Al3Ru2 (I4/mmm, no. 139), uniaxial strain ∥ [100]: -2%
functional: r2SCAN meta-GGA
mean atomic volume: 13.4 A^3/atom

Co6Sc3Ti2Zr (Cmmm, no. 65)
functional: DFT (PBEsol)
remark: doubtful: two programs disagree under PBEsol
total magnetic moment per atom: 0.24 μ_B/atom

AsCd2P2SbSn2 (C2, no. 5)
functional: optB86b-vdW
remark: doubtful: it includes the strain energy of another functional's geometry
formation energy from the elements: -0.03 eV per atom

AlCoCuIr (F-43m, no. 216)
functional: r2SCAN+rVV10
formation energy from the elements: -0.26 eV per atom

YPb2NbO6 (C2/m)
functional: M06-SX
theoretical energy gap: 3.31 eV

InGa4PBi4 (R3m)
functional: r2SCAN meta-GGA
theoretical energy gap: 0.00 eV

MgO3Zn2 (I4/mmm, no. 139), -1.6% isotropic strain within the (001) plane
functional: DFT (PBEsol)
theoretical energy gap: 1.44 eV
measured: MgO3Zn2 (alloy, P63mc): band gap 3.99 eV (film, optical transmission)

Gd3MoO6 (R-3, no. 148)
functional: PET-OMat-S (machine-learned potential)
mean atomic volume: 15.1 A^3/atom

Al3Bi4Ga2P (R3m, no. 160)
functional: DFT (PBEsol)
formation energy from the elements: 0.03 eV per atom

AgCl7Cs2 (I4/mmm, no. 139), uniaxial strain ∥ [001]: +2.4%
functional: r2SCAN meta-GGA
lowest Γ-point phonon frequency excluding acoustic modes (imaginary reported as negative): 35.78 cm⁻¹

Se3TeY2 (P-4m2, no. 115)
functional: MS1
D(E) averaged from about 0.2 eV below to about 0.2 eV above EF: 0.157 states/eV per atom

HfI6V (P-31m, no. 162)
functional: PBEsol+DMFT
remark: not the ground state
largest long-lived d-shell local moment in the paramagnetic state: 2.996 μB
largest equal-time local magnetic moment of any d shell: 3.133 μB